Calculated properties

[r2SCAN] tetragonal ordered Ta2Ge0.5Si0.5 in P4/mcc, (101) facet, 5.9 Å film: density of states within about 0.2 eV of the Fermi level = 0.827 states/eV per atom
[r2SCAN] Co5GaAl4 in P4/mmm, (110) surface, 8.0 Å film: density of states within about 0.2 eV of the Fermi level = 0.605 states/eV per atom
[r2SCAN+rVV10] orthorhombic Au1 Sn1 in Pnma: density of states within about 0.2 eV of the Fermi level = 0.434 states/eV per atom
[PBEsol] rhombohedral Cu4 Mg3 Zr1 in R-3m, (10-10) facet, 6.4 Å film: density of states within about 0.2 eV of the Fermi level = 0.556 states/eV per atom
[PBEsol] hexagonal Mg1 Sr5 in P-62m: density of states within about 0.2 eV of the Fermi level = 1.073 states/eV per atom
[WC] hexagonal Ag1 Au2 Ca3 In3 in P-62m, (10-10) facet, 20.5 Å film (remark: doubtful): density of states within about 0.2 eV of the Fermi level = 0.463 states/eV per atom
[r2SCAN] Tb2O3 in P-3m1, (0001) surface, 11.5 Å film (remark: doubtful: the cells may be in different spin or electronic states, so their differences needn't come from the stated change): density of states within about 0.2 eV of the Fermi level = 1.968 states/eV per atom, spin polarisation near the Fermi level = -100 %, largest spin moment on one atom = 5.896 μB
[r2SCAN+D4] hexagonal Au1 Cu1 O2 in P63/mmc: density of states within about 0.2 eV of the Fermi level = 0.289 states/eV per atom, spin polarisation near the Fermi level = -1.01 %, largest spin moment on one atom = 0.900 μB
[LDA] tetragonal As1 Cr2 in P4/nmm, (100) facet, 8.7 Å film (remark: doubtful): density of states within about 0.2 eV of the Fermi level = 1.122 states/eV per atom, spin polarisation near the Fermi level = 8.87 %, largest spin moment on one atom = 2.604 μB
[HSE06] Ag1 Cu7, (100)-oriented slab, about 7 Å thick, with Rh for the outermost Ag: density of states within about 0.2 eV of the Fermi level = 0.237 states/eV per atom
[r2SCAN] rhombohedral Ag1 Cu2 Pt1 in R-3m, (11-20) facet, 4.1 Å film: density of states within about 0.2 eV of the Fermi level = 0.700 states/eV per atom
[vdW-DF2] monoclinic Ag5 Pt2 in C2/m, (001) facet, 12.4 Å film: density of states within about 0.2 eV of the Fermi level = 0.368 states/eV per atom
[PBEsol+D3(BJ)] hexagonal Pd1 Sn1 U1 in P63/mmc, (10-10) facet, 17.0 Å film: density of states within about 0.2 eV of the Fermi level = 1.532 states/eV per atom, spin polarisation near the Fermi level = 58.31 %, largest spin moment on one atom = 2.219 μB
[PBEsol] Al1 Au2, (110)-oriented slab, about 8 Å thick, with Ga for the outermost Al (remark: doubtful): density of states within about 0.2 eV of the Fermi level = 0.348 states/eV per atom
[HSEsol] tetragonal Al4 Cr3 in I4/mmm: density of states within about 0.2 eV of the Fermi level = 0.255 states/eV per atom, spin polarisation near the Fermi level = -23.12 %, largest spin moment on one atom = 2.382 μB
[HISS] Al1 Nb1 Rh2, (110)-oriented slab, about 8 Å thick, with Sn for the outermost Al: density of states within about 0.2 eV of the Fermi level = 0.541 states/eV per atom
[PBEsol] tetragonal Ce1 H1 Ru1 Si1 in P4/nmm: density of states within about 0.2 eV of the Fermi level = 1.253 states/eV per atom, spin polarisation near the Fermi level = 35.29 %, largest spin moment on one atom = 0.333 μB [observed: ordered moment 1.68 μB (for Ce, 1.5 K, neutron powder diffraction)]
[r2SCAN] cubic Ge1 In1 Ni1 in F-43m, (110) facet, 4.2 Å film: density of states within about 0.2 eV of the Fermi level = 0.537 states/eV per atom
[r2SCAN] hexagonal C1 Hf1 Nb1 S1 in P-6m2, (11-20) facet, 8.3 Å film: density of states within about 0.2 eV of the Fermi level = 0.320 states/eV per atom
[PBEsol] monoclinic Cu1 In1 Y4 in P21/m, (001) facet, 8.4 Å film: density of states within about 0.2 eV of the Fermi level = 1.127 states/eV per atom
[r2SCAN] Au4InSi in P-1, (100) surface, 13.4 Å film (remark: doubtful: the cells may differ in a second way, such as a distortion that only some of them made, so their differences needn't come from the stated change): density of states within about 0.2 eV of the Fermi level = 0.311 states/eV per atom
[r2SCAN+SOC] MgYAl in P63/mmc, (10-10) surface, 8.7 Å film: density of states within about 0.2 eV of the Fermi level = 0.965 states/eV per atom
[N12] rhombohedral Ga1 O2 Pd1 in R-3m: density of states within about 0.2 eV of the Fermi level = 0.130 states/eV per atom
[WC] D1a MoNi4: density of states within about 0.2 eV of the Fermi level = 1.039 states/eV per atom